Calculated properties

According to GW (G0W0 from PBEsol), L12 Pt3Hf (Pm-3m, #221) has a computed energy band gap of 0.00 eV.
According to rVV10, HgPbS2 (Amm2, #38) (on the lattice of PbSnS2) has a computed energy band gap of 0.00 eV.
At the HSE12 level, Ti2CSi (P6_3/mmc, #194) shows a computed energy band gap of 0.00 eV.
At the HSE06 level, Zr2Ni4ZnAl (P-3m1) shows a computed energy band gap of 0.00 eV.
According to GW (G0W0 from r2SCAN), RbCsGeBr4 (I4mm, #107) (+1% biaxial strain in the (110) plane) has a computed energy band gap of 2.28 eV.
At the HSE06 level, NiCaAsN (P4/nmm, #129) shows a computed energy band gap of 0.00 eV.
According to HSE06+D3(BJ), Bi3SbO4F4 (Cm, #8) has a computed energy band gap of 4.36 eV.
According to LDA (VWN), Ra2ErMoO6 (Fm-3m) has a computed energy band gap of 0.00 eV.
At the TM level, Al5Ta3 (Pmmm, #47) shows a computed energy band gap of 0.00 eV.
According to HSE06, K2Fr2OI2 (I4/mmm, #139) has a computed energy band gap of 2.33 eV.
When WMgO4 (P2/c) is measured, the band gap is 4.95 eV (77 K, excitation threshold of thermally stimulated luminescence). According to TM, huanzalaite (WMgO4) has a computed energy band gap of 3.32 eV.
At the HSE06 level, PbSn2Ca3Te6 (C2/m, #12) (-0.5% biaxial strain in the (001) plane) shows a computed energy band gap of 0.73 eV.
At the DD-r2SCANH level, BaSrMgWO6 (F-43m) shows a computed energy band gap of 5.05 eV.
At the MVS level, GaLuK2O4 (P2/m, #10) (on the lattice of K2LuInO4) shows a computed energy band gap of 2.91 eV.
At the HSE06 level, Ce3GaN (Pm-3m) shows a computed energy band gap of 0.00 eV.
According to HSE06, V5Ta (Cmmm, #65) has a computed energy band gap of 0.00 eV.
At the RS-DDH+SOC level, Tl3K2CsI6 (Cm, #8) shows a computed energy band gap of 4.09 eV.
According to vdW-DF2, AlAu2Ta (P6_3/mmc, #194) (on the lattice of ZrAu2Al) has a computed energy band gap of 0.00 eV.
At the HSEsol level, Mn5S2Te3 (R3m, #160) (remark: not the ground state) shows a computed energy band gap of 0.90 eV.
According to HSEsol, Pt5Se6Te4 (P3m1, #156) (+1.5% uniaxial strain along [11-20]) has a computed energy band gap of 0.00 eV.
At the MS-PBEl level, GaMg (Pm-3m, #221) shows a computed energy band gap of 0.00 eV.
At the HSE06 level, NbLaPb2O6 (I4/m, #87) shows a computed energy band gap of 2.59 eV.
At the HSE06 level, WGe2 (I4/mmm, #139) (-2% biaxial strain in the (001) plane) shows a computed energy band gap of 0.00 eV.
According to HSE06, PbRb2Se2O8 (R-3m, #166) (on the lattice of K2PbSe2O8) has a computed energy band gap of 5.31 eV.
Measurements on unstrained AgGaO2 (α, delafossite, R-3m) find a band gap of 2.38 eV. According to HSE06, AgGaO2 (I-42d) (+2.4% uniaxial strain along [110]) has a computed energy band gap of 1.65 eV.
According to HSE06, RhNaSe2 (R-3m, #166) has a computed energy band gap of 1.64 eV.
At the HSE06 level, CuPtY2 (Fm-3m, #225) shows a computed energy band gap of 0.00 eV.
At the HSE06 level, VZr2HfN4 (P2/m, #10) (on the lattice of HfZr2TaN4) shows a computed energy band gap of 0.00 eV.
According to r2SCAN, Lu2InSn3O6 (C2/m) (-3% biaxial strain in the (010) plane, other dimensions held) has a computed energy band gap of 0.00 eV.
At the LDA level, TaYN2 (P6_3/mmc, #194) (on the lattice of ScTaN2) shows a computed energy band gap of 0.00 eV.
According to HSE06, Mg2CuI6 (C2/m) has a computed energy band gap of 0.00 eV.
Measurements on SiC (P63mc) find a band gap of 3.2 eV (2H). At the B1WC level, 2H-SiC (P6_3mc, #186) shows a computed energy band gap of 3.18 eV.